crystal & space group & theory & mean atomic volume [A^3/atom] & experiment \\
\hline
Fe3Co4Ni2Ga3 & P-3m1 & PET-OMat-S (machine-learned potential) & 11.8 & - \\
λ-MnO2 & - & PBE & 11.2 & MnO2 (P42/mnm): volume = 9.25 Å³/atom (diffraction) \\